{"formula": "TiV2Mo", "sg": "F-43m", "case": "Ag substituting for Mo, 12.5% Ag", "xc": "DFT (r2SCAN)", "density of states within about 0.4 eV of the Fermi level [states/eV per atom]": 1.443}
{"formula": "Nb6WIr", "sg": "Amm2", "case": "Sn_Nb defect (site 2 of 4), 4.17% Sn doping", "xc": "DFT-PBEsol", "density of states within about 0.4 eV of the Fermi level [states/eV per atom]": 0.675}
{"formula": "AuAl", "sg": "I4/mcm", "case": "Si_Al defect, substituted fraction x = 1/16", "xc": "DFT (r2SCAN)", "density of states within about 0.4 eV of the Fermi level [states/eV per atom]": 0.243}
{"formula": "HfPd3Ga2", "sg": "P-3m1", "case": "Cu_Pd defect (next to 7 Ga, 1 Hf and 6 Pd), substituted fraction x = 1/18", "xc": "HSEsol", "density of states within about 0.4 eV of the Fermi level [states/eV per atom]": 0.350}
{"formula": "Sc2Zn3Si", "sg": "Fmmm", "case": "neutral Sc vacancy (next to 2 Sc, 4 Si and 8 Zn), 36-atom cell", "xc": "SG4", "density of states within about 0.4 eV of the Fermi level [states/eV per atom]": 0.529}
{"formula": "CoIn2", "sg": "Fddd", "xc": "hybrid DFT (HSE06)", "density of states within about 0.4 eV of the Fermi level [states/eV per atom]": 0.464}
{"formula": "L12 Fe3Ge", "xc": "hybrid DFT (HSE06)", "density of states within about 0.4 eV of the Fermi level [states/eV per atom]": 0.267, "spin polarisation near the Fermi level [%]": -3.52, "largest spin moment on one atom [μB]": 2.867, "experimental value": "ordered moment 2.2 μB (for Fe, magnetization and Mossbauer spectroscopy)"}
{"formula": "K2Sc2Bi2Se", "sg": "I4/mmm", "case": "neutral V_Sc defect, 35-atom supercell", "xc": "r2SCAN+rVV10+SOC", "remark": "doubtful: the cell, or its vacuum, may be too small for this result", "density of states within about 0.4 eV of the Fermi level [states/eV per atom]": 0.303}
{"formula": "Mg14AlSn", "sg": "Amm2", "xc": "DFT-PBEsol", "remark": "doubtful", "density of states within about 0.4 eV of the Fermi level [states/eV per atom]": 0.384}
{"formula": "Ca3YNi8", "sg": "Cm", "xc": "DFT-PBEsol", "density of states within about 0.4 eV of the Fermi level [states/eV per atom]": 0.824}
{"formula": "In3GaPSb3", "sg": "R3m", "xc": "DFT-PBEsol", "density of states within about 0.4 eV of the Fermi level [states/eV per atom]": 0.068}
{"formula": "BaSrGe3", "sg": "C2/c", "xc": "r2SCAN+SOC", "density of states within about 0.4 eV of the Fermi level [states/eV per atom]": 0.454}
{"formula": "La6IrTe2", "sg": "P31m", "xc": "DFT-PBEsol", "density of states within about 0.4 eV of the Fermi level [states/eV per atom]": 0.994}
{"formula": "In3S4", "sg": "I41/amd", "case": "Al substituting for In (4-fold site), 1 in 12", "xc": "DFT-PBEsol", "density of states within about 0.4 eV of the Fermi level [states/eV per atom]": 0.253}
{"formula": "SnGe4Si9", "sg": "R3m", "case": "neutral V_Si defect (site 8 of 9), 42-atom supercell", "xc": "r2SCAN+rVV10", "density of states within about 0.4 eV of the Fermi level [states/eV per atom]": 0.121}
{"formula": "Zr6InAl", "sg": "Pm-3", "xc": "rMS-RPBEl", "density of states within about 0.4 eV of the Fermi level [states/eV per atom]": 1.113}
{"formula": "MgZrRh", "sg": "Pnma", "xc": "optB88-vdW", "density of states within about 0.4 eV of the Fermi level [states/eV per atom]": 0.607}
{"formula": "Ba2Pd4Sn3Bi", "sg": "C222", "case": "Pb_Sn defect (5-fold site), substituted fraction x = 1/9", "xc": "DFT-PBEsol", "density of states within about 0.4 eV of the Fermi level [states/eV per atom]": 0.526}
{"formula": "Sr2PdAg3Sb4", "sg": "P-4m2", "case": "Ni_Ag defect (5-fold site), 16.7% Ni doping", "xc": "optB88-vdW", "density of states within about 0.4 eV of the Fermi level [states/eV per atom]": 0.384}
{"formula": "Pd2Au2AgCu2", "sg": "C2/m", "xc": "hybrid DFT (HSE06)", "density of states within about 0.4 eV of the Fermi level [states/eV per atom]": 0.229}
{"formula": "Ti3Cu4", "sg": "I4/mmm", "case": "Cd substituting for Ti (10-fold site), 1 in 15", "xc": "BEEF-vdW", "density of states within about 0.4 eV of the Fermi level [states/eV per atom]": 0.569, "spin polarisation near the Fermi level [%]": 0.27, "net spin moment of the cell [μB]": 0.521, "largest spin moment on one atom [μB]": 0.097}
{"formula": "LaPdIn", "sg": "P31m", "case": "neutral Pd_La defect, 27-atom supercell", "xc": "r2SCAN+SOC", "density of states within about 0.4 eV of the Fermi level [states/eV per atom]": 0.623}
{"formula": "Sc2PBi", "sg": "P63/mmc", "xc": "DFT-PBEsol", "remark": "doubtful: it relaxed to a cell whose proportions differ from the given one's by over 8%", "density of states within about 0.4 eV of the Fermi level [states/eV per atom]": 0.620}
{"formula": "Mn8P2Sb5As", "sg": "Cm", "xc": "DFT (r2SCAN)", "remark": "doubtful: it relaxed to a cell whose proportions differ from the given one's by over 8%", "density of states within about 0.4 eV of the Fermi level [states/eV per atom]": 0.430, "spin polarisation near the Fermi level [%]": 7.50, "largest spin moment on one atom [μB]": 3.936, "energy of mixing from Mn4PAs3 and Mn4PSb3 in the Pm structure [meV/atom]": 25.13}
{"formula": "Ti2VPd8", "sg": "C2/m", "xc": "OFR2", "density of states within about 0.4 eV of the Fermi level [states/eV per atom]": 0.706}
{"formula": "RbAu3Sn", "sg": "R3m", "xc": "DFT (LDA)", "density of states within about 0.4 eV of the Fermi level [states/eV per atom]": 0.198}
{"formula": "W5Cr3N8", "sg": "P3m1", "case": "Ti_Cr defect (site 1 of 3), 8.33% Ti doping", "xc": "DFT (r2SCAN)", "density of states within about 0.4 eV of the Fermi level [states/eV per atom]": 0.393, "spin polarisation near the Fermi level [%]": 16.89, "net spin moment of the cell [μB]": 22.36, "largest spin moment on one atom [μB]": 1.817}
{"formula": "TaW4N5", "sg": "P-6m2", "xc": "vdW-DF3-opt1", "density of states within about 0.4 eV of the Fermi level [states/eV per atom]": 0.450}
{"formula": "Zr4PtCu", "sg": "P4/mmm", "case": "Au_Pt defect, substituted fraction x = 1/4", "xc": "SG4", "density of states within about 0.4 eV of the Fermi level [states/eV per atom]": 0.726}
{"formula": "Ag3Sn", "sg": "Pm-3m", "xc": "DFT (r2SCAN)", "remark": "doubtful", "density of states within about 0.4 eV of the Fermi level [states/eV per atom]": 0.272}
{"formula": "Ti6ZnAs2", "sg": "P31m", "case": "neutral V_As defect, 54-atom supercell", "xc": "hybrid DFT (HSE06)", "density of states within about 0.4 eV of the Fermi level [states/eV per atom]": 0.559}
{"formula": "A15 Mo3Si", "case": "In_Si defect, substituted fraction x = 1/8", "xc": "hybrid DFT (HSE06)", "density of states within about 0.4 eV of the Fermi level [states/eV per atom]": 0.396}